Within DFT (PBE), Al4PAs3 (I-42m) (remark: without LO-TO splitting) is found to have a highest-frequency Γ mode without LO–TO splitting of 393 1/cm.
Within GFN1-xTB (tight binding), orthorhombic ordered Si0.1Ge0.9 (Imm2, #44) (remark: without LO-TO splitting) is found to have a highest-frequency Γ mode without LO–TO splitting of 308 1/cm.
anatase (titanium dioxide) (under biaxial strain of -3% in the (001) plane) was studied in DFT (PBE) (remark: without LO-TO splitting), where its highest-frequency Γ mode without LO–TO splitting equals 662 1/cm. Experimentally, unstrained TiO2 (anatase, I41/amd) has a highest zone-centre phonon of 639 cm⁻¹ (powder, Raman).
Within DFT (r2SCAN), B2 MnNi (remark: without LO-TO splitting) is found to have a highest-frequency Γ mode without LO–TO splitting of 258 1/cm.
Within SevenNet-0 (machine-learned potential), orthorhombic CuZnF4 (copper zinc fluoride) (Cmmm, #65) (remark: without LO-TO splitting) is found to have a highest-frequency Γ mode without LO–TO splitting of 439 1/cm.
trigonal Sc2Ge2Se5 (P-3m1, #164) was studied in DFT-LDA (remark: without LO-TO splitting), where its highest-frequency Γ mode without LO–TO splitting equals 287 1/cm.
Within MACE-MPA-0 (machine-learned potential), orthorhombic HfTaNb2Si8 (hafnium tantalum niobium silicide) (Imm2, #44) (remark: without LO-TO splitting) is found to have a highest-frequency Γ mode without LO–TO splitting of 406 1/cm.
A 2D form of PtSe (platinum selenide) (using the PtTe cell parameters) was studied in DFT (PBEsol) (remark: without LO-TO splitting), where its highest-frequency Γ mode without LO–TO splitting equals 198 1/cm.
monoclinic ordered AgTa0.5Nb0.5O3 (C2, #5) was studied in MACE-MPA-0 (machine-learned potential) (remark: without LO-TO splitting), where its highest-frequency Γ mode without LO–TO splitting equals 688 1/cm.
cubic TaMoCo4 intermetallic (F-43m, #216) was studied in EAM (force field) (remark: without LO-TO splitting), where its highest-frequency Γ mode without LO–TO splitting equals 425 1/cm.
Within PBE+D3(BJ), zinc-blende BeSe (F-43m) (-1.2% uniaxial strain along [111]) (remark: without LO-TO splitting) is found to have a highest-frequency Γ mode without LO–TO splitting of 531 1/cm. In experiments on BeSe (F-43m), the highest zone-centre phonon is 501 cm⁻¹ (film, Raman scattering).
Within DFT (PBEsol), cubic ordered Al0.75Ga0.25N (Pm-3m, #221) (pressurized to 8 GPa) (remark: without LO-TO splitting) is found to have a highest-frequency Γ mode without LO–TO splitting of 703 1/cm.
Within DFT (PBE), NaCl-type mercury sulfide (remark: without LO-TO splitting) is found to have a highest-frequency Γ mode without LO–TO splitting of 118 1/cm. In experiments on HgS (P3121), the highest zone-centre phonon is 342 cm⁻¹ (Raman and infrared spectroscopy).
Within r2SCAN+rVV10, hcp Fe (P63/mmc) (+1.5% biaxial strain in the (0001) plane) (remark: without LO-TO splitting) is found to have a highest-frequency Γ mode without LO–TO splitting of 346 1/cm.
orthorhombic WIr3O8 (tungsten iridium oxide) (Cmmm, #65) was studied in MACE-MPA-0 (machine-learned potential) (remark: without LO-TO splitting), where its highest-frequency Γ mode without LO–TO splitting equals 645 1/cm.
trigonal SrCd2As2 (strontium cadmium arsenide) (P-3m1, #164) (uniaxial strain ∥ [1-100]: +1%) was studied in optB88-vdW (remark: doubtful: the differences between the cells may be largely numerical noise or rounding; without LO-TO splitting), where its highest-frequency Γ mode without LO–TO splitting equals 167 1/cm.
Within MACE-MPA-0 (machine-learned potential), tetragonal Mn3Co6Ga2Si (manganese cobalt gallium silicide) (I4/mmm, #139) (remark: without LO-TO splitting) is found to have a highest-frequency Γ mode without LO–TO splitting of 312 1/cm.
Within DFT (r2SCAN), rock-salt YBi (Fm-3m) (remark: without LO-TO splitting) is found to have a highest-frequency Γ mode without LO–TO splitting of 138 1/cm.
CaZn2P2 (P-3m1) (+1.5% biaxial strain in the (11-20) plane) was studied in DFT (PBEsol) (remark: without LO-TO splitting), where its highest-frequency Γ mode without LO–TO splitting equals 290 1/cm.
CuGaPCl (R3m) (+3% uniaxial strain along [0001]) was studied in PET-MAD-S 1.6 (machine-learned potential) (remark: without LO-TO splitting), where its highest-frequency Γ mode without LO–TO splitting equals 397 1/cm.
Within DFT (PBE), B2 MgAg (Pm-3m) (+3% uniaxial strain along [110]) (remark: without LO-TO splitting) is found to have a highest-frequency Γ mode without LO–TO splitting of 200 1/cm.
Within DFT (PBEsol), trigonal Al3P2As (P3m1, #156) (under uniaxial strain of +1% in the [0001] direction, other dimensions fixed) (remark: without LO-TO splitting) is found to have a highest-frequency Γ mode without LO–TO splitting of 427 1/cm.
hexagonal Ru4GeV (P-6, #174) was studied in PET-OMat-S (machine-learned potential) (remark: without LO-TO splitting), where its highest-frequency Γ mode without LO–TO splitting equals 336 1/cm.
InGa3AlP5 (R3m) (+0.75% biaxial strain in the (0001) plane) was studied in DFT (r2SCAN) (remark: without LO-TO splitting), where its highest-frequency Γ mode without LO–TO splitting equals 455 1/cm.